Simulation summary

r2SCAN+D3(BJ) run on Ba2TeBr2 [R-3m] finished: atomic volume = 42.2 Å³ per atom
DFT (PBEsol) run on IrRh5Si4 [C2/m] finished: atomic volume = 13.7 Å³ per atom
DFT (PBEsol) run on rhombohedral LaAuO2 [R-3m, No. 166], at 8 GPa finished: atomic volume = 17.7 Å³ per atom
optB88-vdW run on tetragonal ScPd2Ga [P4/mmm, No. 123] finished: atomic volume = 16.5 Å³ per atom [observed: ScPd2Ga (Fm-3m): volume 15.97 Å³/atom (diffraction)]
DFT (PBEsol) run on rhombohedral ZrCoGe2Si2 [R3m, No. 160] finished: atomic volume = 16.1 Å³ per atom
r2SCAN meta-GGA run on orthorhombic LaScPt2Zn [F222, No. 22] finished: atomic volume = 20.8 Å³ per atom
mBEEF run on rhombohedral CsKS [R-3m, No. 166] finished: atomic volume = 40.6 Å³ per atom
N12 run on orthorhombic CaB2S4 [Cccm, No. 66] finished: atomic volume = 17.4 Å³ per atom
r2SCAN+D3(BJ) run on 3R-GaSe finished: atomic volume = 24.5 Å³ per atom [observed: GaSe (P63/mmc): volume 24.24 Å³/atom (diffraction)]
DFT (PBEsol) run on tetragonal Nb2RuCu [P4/mmm, No. 123] finished: atomic volume = 14.9 Å³ per atom
r2SCAN+D3(BJ) run on orthorhombic In2TlAl2Sb5 [Imm2, No. 44] finished: atomic volume = 32.6 Å³ per atom
PET-OMAD-S (machine-learned potential) run on orthorhombic Zr2VB4 [Immm, No. 71] finished: atomic volume = 10.8 Å³ per atom
HSE06 hybrid DFT run on rhombohedral InGa3AsBi3 [R3m, No. 160] finished: atomic volume = 31.2 Å³ per atom
mBEEF run on tetragonal RhCuAl3 [I4mm, No. 107] finished: atomic volume = 13.7 Å³ per atom
MS-B86bl run on trigonal NaInSnF6 [P312, No. 149] finished: atomic volume = 19.8 Å³ per atom
CHGNet 0.3.0 (machine-learned potential) run on tetragonal LaNi2P2 [I4/mmm, No. 139], at 6 GPa finished: atomic volume = 14.7 Å³ per atom [observed: LaNi2P2 (I4/mmm) at ambient pressure: volume 15.47 Å³/atom (diffraction)]
HSE06 hybrid DFT run on monoclinic Al3BiSb2O6 [C2/m, No. 12] finished: atomic volume = 13.0 Å³ per atom
DFT (PBEsol) run on anti-Ruddlesden-Popper Ca4Sb2O finished: atomic volume = 24.9 Å³ per atom [observed: volume 25.53 Å³/atom (diffraction)]
r2SCAN+SOC run on tetragonal Cs2SeF2Cl4 [I4/mmm, No. 139], +2.25% uniaxial strain along [110] finished: atomic volume = 29.4 Å³ per atom
HISS run on tetragonal CuGa2AsS2 [I-4m2, No. 119], +1% uniaxial strain along [100] finished: atomic volume = 20.0 Å³ per atom
HSE06 hybrid DFT run on orthorhombic Ca2CdBi2 [Cmc21, No. 36] finished: atomic volume = 31.5 Å³ per atom
r2SCAN meta-GGA run on monoclinic Ga2AlAsSeS2 [Cm, No. 8] finished: atomic volume = 23.0 Å³ per atom
HSE06 hybrid DFT run on orthorhombic La4Pt4SbP3 [Imm2, No. 44] finished: atomic volume = 22.1 Å³ per atom
r2SCAN+D3(BJ)-ATM run on ZnSiO3 [R3c] finished: atomic volume = 8.3 Å³ per atom [observed: ZnSiO3 (C2/c): volume 11.05 Å³/atom (diffraction)]